First-principles data

| crystal | symmetry | system | functional | remark | result | experimental value |
|---|---|---|---|---|---|---|
| CrCu2GaO4 | P-3m1 | spins parallel | PBEsol+SOC | - | largest spin moment on one atom 2.814 μB; largest orbital moment on one atom, in size 0.030 μB | - |
| CdMnGe | P4/nmm | on the lattice of CdMnSi | HSE06 | doubtful | largest spin moment on one atom 4.240 μB | - |
| MgO4V2 | I41/amd | at 10 GPa | CAM-B3LYP | - | largest spin moment on one atom 1.791 μB | MgO4V2 (I41/amd) at ambient pressure: ordered moment 0.7 μB (for V, neutron diffraction) |
| BrCl2IMn2 | Cm | spins parallel | LDA | - | largest spin moment on one atom 4.433 μB | - |
| CsI6MnSc | P312 | +3% biaxial strain in the (0001) plane | MGGAC | - | largest spin moment on one atom 4.539 μB | - |
| KRuO3 | P21/m | - | HSE06 | - | largest spin moment on one atom 0.653 μB | - |
| GeLi2MnSe4 | I-42m | spins parallel | r2SCAN | - | largest spin moment on one atom 4.320 μB | - |
| Mn5Pt | Cmmm | +3.38% shear strain between [001] and [100] | HSE06 | doubtful: the result may have an error that comes from the set-up or the analysis | largest spin moment on one atom 3.975 μB | - |
| Sr3HfTiMnO9 | P3m1 | on the lattice of Ba3HfTiMnO9 | HSE06 | - | largest spin moment on one atom 2.982 μB | - |
| B8MnV5 | C2 | -1% biaxial strain in the (100) plane | PBEsol | doubtful | largest spin moment on one atom 0.235 μB | - |
| Br6NbV | P-31m | on the lattice of NbVI6 | LAK | - | largest spin moment on one atom 2.544 μB | - |
| GeNiO3 | R32 | - | DD-r2SCANH | - | largest spin moment on one atom 1.734 μB | - |
| K2MnSe2 | Ibam | - | r2SCANh | not the ground state | largest spin moment on one atom 4.435 μB | - |
| CmS2 | P21/m | - | HSE06 | - | largest spin moment on one atom 6.769 μB | - |
| Cl6K2Pu | P-3m1 | - | HLE17 | - | largest spin moment on one atom 4.656 μB | - |
| Cr3GaSe8Ti | R3m | spins up-up-down | MGGAC | - | largest spin moment on one atom 2.971 μB | - |
| FeLa2LiO6 | R-3 | -2% biaxial strain in the (11-20) plane | PBEsol | not the ground state | largest spin moment on one atom 2.206 μB; energy relative to the unstrained cell 7.024 meV/atom; mean in-plane stress, positive in tension -5.420 GPa | - |
| MoAlF6 | Fm-3m | - | SCAN | - | largest spin moment on one atom 2.592 μB | - |
| MnO6Sr2W | P21/c | - | PBEsol0 | not the ground state | largest spin moment on one atom 4.395 μB | ordered moment 4.54 μB (for Mn, 2.4 K, neutron powder diffraction) |
| C4H12Br4FeAs | F-43m | +1.5% shear strain between [001] and [110] | LDA | - | largest spin moment on one atom 3.771 μB | - |
| CrO6RbTe | P312 | - | r2SCAN+SOC | - | largest spin moment on one atom 1.153 μB; largest orbital moment on one atom, in size 0.005 μB | - |
| CrNbO6Sr2 | Fm-3m | spins ferromagnetic | mTASK | - | largest spin moment on one atom 3.004 μB | - |
| KMnVF6 | P312 | -1% biaxial strain in the (0001) plane | HSE06 | - | largest spin moment on one atom 4.648 μB; energy relative to the unstrained cell 1.111 meV/atom; mean in-plane stress, positive in tension -0.977 GPa | - |
| FeLuO6Sr2 | Fm-3m | -2% biaxial strain in the (001) plane | PBEsol | not the ground state | largest spin moment on one atom 2.308 μB; energy relative to the unstrained cell 12.08 meV/atom; mean in-plane stress, positive in tension -7.793 GPa | - |